{"formula": "PbSb2O6-type CaSb2O6", "sg": "P-31m", "case": "+1.6% biaxial strain in the (10-10) plane", "xc": "GGA-PBEsol", "lattice constant c [Å]": 5.100, "density [g/cm³]": 5.097, "mean distance to the nearest neighbour [Å]": 2.053, "shortest distance from O to its first shell of neighbours [Å]": 2.008, "longest distance from O to its first shell of neighbours [Å]": 2.022, "strain normal to the (10-10) plane [%]": -1.061, "experiment": "unstrained CaSb2O6 (P-31m): a = 5.24, c = 5.022 Å (294 K, diffraction)"}
{"formula": "LiNbO3 (lithium niobate)", "sg": "P4mm, tetragonal", "xc": "GLLB-SC", "remark": "doubtful: the cells may differ in a second way, such as a distortion that only some of them made, so their differences needn't come from the stated change", "theoretical smallest direct gap [eV]": 4.762, "experiment": "LiNbO3 (R3c): smallest direct gap 3.9 eV (single crystal, 298 K, direct transition)"}
{"formula": "Ge2 Pb2 Y1", "sg": "P-3m1, trigonal", "xc": "r²SCAN", "remark": "doubtful: it includes the strain energy of another functional's geometry", "formation energy [eV/atom]": -0.34}
{"formula": "AgAlW2O8", "sg": "C2/c", "xc": "GGA-PBE", "mean electron effective mass [m_e]": 2.44}
{"formula": "alpha-vanadium pentoxide", "sg": "Pmmn, orthorhombic", "case": "at 0.5 GPa", "xc": "r²SCAN+D3(BJ)-ATM", "lowest optical phonon at the zone centre (negative if imaginary) [cm⁻¹]": 63.76, "mean electronic relative permittivity": 5.210, "long-wavelength refractive index (mean over directions)": 2.283, "experiment": "V2O5 (Pmmn) at ambient pressure: electronic permittivity 4, refractive index 2.42"}
{"formula": "Ag7 Au1 Bi1 In1", "sg": "Pm, monoclinic", "xc": "GGA-PBEsol", "volume [Å³/atom]": 19.3}
{"formula": "Nb1 O8 V3", "sg": "Cm, monoclinic", "case": "spin-unpolarized", "xc": "GGA-PBE", "density of states within about 0.4 eV of the Fermi level [states/eV per atom]": 0.397}
{"formula": "delta-Pd2Al3", "case": "biaxially strained by +3% in the (11-20) plane, cell otherwise fixed", "xc": "MEAM (force field)", "energy relative to the unstrained cell [meV/atom]": 21.11, "mean in-plane stress, positive in tension [GPa]": 7.005}
{"formula": "beta-silicon nitride", "case": "+2.25% [0001]/[11-20] shear strain", "xc": "RPBE", "energy relative to the unstrained cell [meV/atom]": 1.680, "shear stress [GPa]": 2.214}
{"formula": "TiHf2S4Se2", "case": "sheet", "xc": "GGA-PBE", "electron affinity [eV]": 5.39}
{"formula": "PtSe2 (platinum diselenide)", "case": "2D form, -1.5% equibiaxial in-plane strain", "xc": "PBE+SOC", "energy relative to the unstrained cell [meV/atom]": 5.937, "mean in-plane stress, positive in tension [N/m]": -1.486}
{"formula": "ordered Sn0.5Si0.5O2", "sg": "I-4, tetragonal", "case": "biaxially strained by +1% in the (110) plane, cell otherwise fixed", "xc": "GGA-PBEsol", "mean electron effective mass [m_e]": 0.61}